Computed values

* HfZr2TiO8 [Cmm2], ε_biax = -4.5% in the (001) plane: PBEsol calculated smallest direct gap 2.784 eV
* ordered Cd0.25Zn0.75O [Pm], ε_biax = -3% in the (001) plane: HSE06 calculated smallest direct gap 1.855 eV [expt.: Cd0.25Zn0.75O (alloy, P63mc): band gap = 2.46 eV (film, near-band-edge luminescence)]
* Ruddlesden-Popper Ba2SnO4 [I4/mmm], ε_biax = +1.5% in the (001) plane: HSE06@PBE calculated smallest direct gap 4.568 eV
* Cd6S3Se2Te [Cm], +1% uniaxial strain parallel to [100]: r2SCAN calculated smallest direct gap 0.871 eV
* SbF3 [Pnma]: AM05 calculated smallest direct gap 4.910 eV
* K4CdP2 [R-3m], in the unit cell of K4ZnP2: HSE06@PBE calculated smallest direct gap 1.800 eV
* HfSiO4 [I-4m2], ε_biax = -1.5% in the (001) plane: HSE06@PBE calculated smallest direct gap 5.766 eV
* ordered NaBr0.75Cl0.25 [Pm-3m], under an applied pressure of 1 GPa: HSE06 calculated smallest direct gap 5.649 eV
* BaCaTi2O6 [P4mm]: HSE06 calculated smallest direct gap 3.745 eV
* MgCd2HgTe4 [Pm]: PBE calculated smallest direct gap 0.708 eV
* ordered Ge0.5Si0.5O2 [Ima2], under an applied pressure of 3 GPa: revTPSS calculated smallest direct gap 4.079 eV
* MgZn3S3Te [P3m1], +1.5% uniaxial strain along [11-20]: LAK calculated smallest direct gap 1.056 eV
* SnSi11 [Cm], under an applied pressure of 8 GPa: r2SCAN (remark: doubtful: the gap is so narrow that the bands may be crossed or inverted) calculated smallest direct gap 0.106 eV
* InGaSSe [P3m1], +3.6% biaxial strain in the (0001) plane, other dimensions held: PBE+D3(BJ) calculated smallest direct gap 0.226 eV
* cubic Ag2O: HSE06@PBE calculated smallest direct gap 1.216 eV [expt.: band gap = 1.4 eV]
* ZnCdRh4O8 [F-43m]: HSE06@PBE calculated smallest direct gap 2.395 eV